DFT results

HSEsol predicts that MgMoN2 (P6_3/mmc) has a calculated band gap of 1.2 eV.
r2SCAN gives GaAl3N4 (Pm) a calculated band gap of 4.2 eV. As measured, Al0.75Ga0.25N (alloy, wurtzite, P63mc) has a band gap of 5.25 eV (film, 300 K, deep-UV photoluminescence).
r2SCAN gives beta-lutetium disilicate a calculated band gap of 5.3 eV. Experimentally, Lu2Si2O7 (C2/m) has an optical gap of 7.15 eV (10 K, exciton peak in synchrotron VUV luminescence excitation).
r2SCAN predicts that tangeite (CaCuVO4(OH)) has a calculated band gap of 1.2 eV.
HSE06 predicts that Cu2HgGeTeSe3 (Cm) has a calculated band gap of 0.5 eV.
HSE06 predicts that Al72PoO71N24 (Cm) has a calculated band gap of 3.1 eV.
DD-r²SCANH with spin-orbit coupling predicts that Ag2InGaO4 (C2/m) has a calculated band gap of 2.3 eV.
HSE06 predicts that Sc2SnTe4 (R-3m) has a calculated band gap of 0.9 eV.
HSE06 predicts that BiTiNbO6 (P1) has a calculated band gap of 3.7 eV.
HSE06 gives scandium monosilicate (C2/c) a calculated band gap of 6.5 eV.
G0W0 with spin-orbit coupling gives LaAsSe4 (P-1) a calculated band gap of 1.3 eV.
DD-r²SCANH with spin-orbit coupling predicts that MgGeAs2 (I-42d) has a calculated band gap of 1.6 eV.
HSE06 with spin-orbit coupling gives BaGa2As2 (P2_1/c) a calculated band gap of 1.7 eV.
HSE06 gives Ba2MnTe3 (Pnma) a calculated band gap of 2.1 eV.
r²SCAN+U+rVV10 predicts that MnMo7Br16Cl8 (Cm) has a calculated band gap of 0.2 eV.
G0W0 with spin-orbit coupling gives Ge2SiSe6 (I-42d) a calculated band gap of 2.9 eV.
r2SCAN predicts that CoF2 (P42/mnm) has a calculated band gap of 1.8 eV.
r2SCAN gives defect chalcopyrite zinc indium telluride a calculated band gap of 1.3 eV. Measurements on it find a band gap of 1.4 eV (roughly, a direct gap, at an unstated temperature, by optical absorption).
HSE06 gives V5AlC2 (Immm) a calculated band gap of 0.0 eV.
r²SCAN+rVV10 predicts that HgSnAs2 (I-42d) has a calculated band gap of 0.0 eV.
HSE06 predicts that Zn4BeS5 (I-4m2) has a calculated band gap of 3.8 eV.
r²SCANh gives Bi24SnGeO40 (P23) a calculated band gap of 3.6 eV.
HSE06 predicts that Bi2OSe2 (P4/nmm) has a calculated band gap of 1.1 eV.
r²SCAN+rVV10 predicts that La4AuBr5 (C2/m) has a calculated band gap of 0.0 eV.